According to r²SCAN+rVV10, Sn3Br4I2 [P-3m1] (+2% biaxial strain in the (0001) plane, other dimensions held) has a mean distance to the nearest neighbour of 3.059 Å, a shortest distance from Br to its first shell of neighbours of 3.014 Å and a longest distance from Br to its first shell of neighbours of 3.024 Å.
At the evGW@r²SCAN level, MoO3 [Cmcm] (-2% uniaxial strain along [100]) shows a calculated smallest direct gap of 1.955 eV. Experimentally, MoO3 (orthorhombic alpha-MoO3, Pnma) has a smallest direct gap of 3.2 eV (nanostructure, diffuse reflectance spectroscopy).
At the HSE06 hybrid DFT level, hexagonal lanthanum oxysulphide [P-3m1] shows a calculated band gap of 4.1 eV.
According to SevenNet-l3i5 (machine-learned potential), trigonal C1 Ga2 Ge1 V4 [P-3m1] has a volume of 13 Å³ per atom.
At the rev-vdW-DF2 level, beta-silver aluminum oxide (uniaxial strain ∥ [010]: +1.5%, transverse dimensions constant) shows a calculated smallest direct gap of 1.044 eV.
At the r2SCAN meta-GGA level, tetragonal ordered Sr0.5Ca0.5B2C2 [P4/mcc] shows a hole mass (harmonic mean over directions) of 0.555 m_e and an energy relative to the I422 order of -1.377 meV/atom.
According to DFT-LDA, trigonal Hf1 O6 Zr2 [P-3m1] has a volume of 11 Å³ per atom.
At the GGA-PBEsol level, orthorhombic Mo1 Nb6 Os1 [Pmmm] shows a density of states within about 0.2 eV of the Fermi level of 0.637 states/eV per atom.
At the SG4 level, Co2Ni2CuAl5 [P2/m] shows a density of states within about 0.2 eV of the Fermi level of 0.498 states/eV per atom.
At the GGA-PBEsol level, orthorhombic Fe1 Mn3 Pd3 Pt1 [Pmm2] (remark: not the ground state) shows a net magnetic moment of 1.9 μB per atom.
At the HSE06 hybrid DFT level, orthorhombic Au2 Pd3 Ti1 [Cmmm] shows a volume of 16 Å³ per atom.
According to MS-B86bl, PbBi2S4 [Cmcm] (remark: doubtful) has an extinction coefficient at 589 nm of 1.257.